Calculations on ordered Ga0.5Al0.5Sb (010) (Cm) (8.2 Å thick layer) with GGA-PBEsol yield a work function of 4.47 eV.
With r²SCAN, we obtain for a neutral vacancy on the Se sublattice in shandite-type Rh3Pb2Se2 (28 atoms per supercell) an electronic density of states near the Fermi level (within about 0.4 eV) of 0.509 states/eV per atom.
With PBE+D3(BJ), we obtain for an ultrathin sheet of 1T-TaS2 (number of layers: 2) a work function of 5.12 eV. In the lab, TaS2 (P-3m1) shows a work function of 5.2 eV.
With PET-OMat-S+D3(BJ) (machine-learned potential), we obtain for InN (F-43m) a longitudinal wave velocity of the polycrystalline aggregate of 5.417 km s⁻¹, a transverse elastic wave velocity in the polycrystal of 2.835 km s⁻¹ and a Debye characteristic temperature from elastic data of 376.6 K. As measured, InN (P63mc) has a Debye temperature of 660 K (298 K).
Calculations on a neutral vacancy on the O sublattice (site 3 of 4) in ordered Mg0.25Zn0.75O (P3m1) (32 atoms per supercell) with HSE06@PBE yield a computed max. energy gap near EF of 1.857 eV and a computed energy gap between occupied and unoccupied states of 1.857 eV. In experiments on Mg0.25Zn0.75O (alloy, wurtzite, P63mc), the band gap is 3.8 eV (film, 300 K, optical absorption).
Calculations on a Se substitutional on As (next to 2 Al and 2 In) in In2AlAs3 (I-4m2) (1-in-15 replacement) with PBE+D3 (remark: doubtful: it includes the strain energy of another functional's geometry) yield an energy of substitution of 0.18 eV.
Calculations on the (001) surface of Co3Al4 (C2/m) (13.5 Å film) with GGA-PBEsol yield a surface energy per unit area of 1.86 J m⁻².
Calculations on an ultrathin sheet of Nb4TeS3Se4 with HSE yield a computed VBM–CBM gap of 0.00 eV.
With HSE06@PBE, we obtain for NaLiH4O2Cl2 (Cmcm) a computed VBM–CBM gap of 6.47 eV.
Calculations on Ta2NbAl9 (C2/m) with DFT-LDA yield an electronic density of states near the Fermi level (within about 0.4 eV) of 0.162 states/eV per atom.
With GGA-PBE, we obtain for B31 NiSi (001) (14.1 Å thick layer) a computed VBM–CBM gap of 0.00 eV. In experiments on bulk NiSi (Pnma), the band gap is 0 eV (a metal, no gap).
With HSE06@PBE, we obtain for GaBP2 (R3m) a computed Eg^dir of 2.099 eV.
Calculations on W4Re (100) (C2/m) (6.5 Å thick layer) with PET-MAD-S 1.6 (machine-learned potential) yield a surface energy per unit area of 3.94 J m⁻².
With GGA-PBE, we obtain for Cd substituting for Tl in Mo3TlTe3 (P63/m) (1 in 4) (remark: doubtful: it includes the strain energy of another functional's geometry) an energy of substitution of 0.70 eV.
Calculations on a neutral P-on-I antisite in MgCdPI (P3m1) (-1% biaxial strain in the (0001) plane of the ordered structure, 36-atom supercell, referenced to the pure elements) with r²SCAN (remark: doubtful: it includes the strain energy of another functional's geometry) yield a formation energy E_f of 1.63 eV.
Calculations on ordered CuTe0.5Se0.5 (P3m1) with DFT-LDA yield a unit cell dimension a of 3.947 Å and a c-axis lattice parameter of 17.97 Å.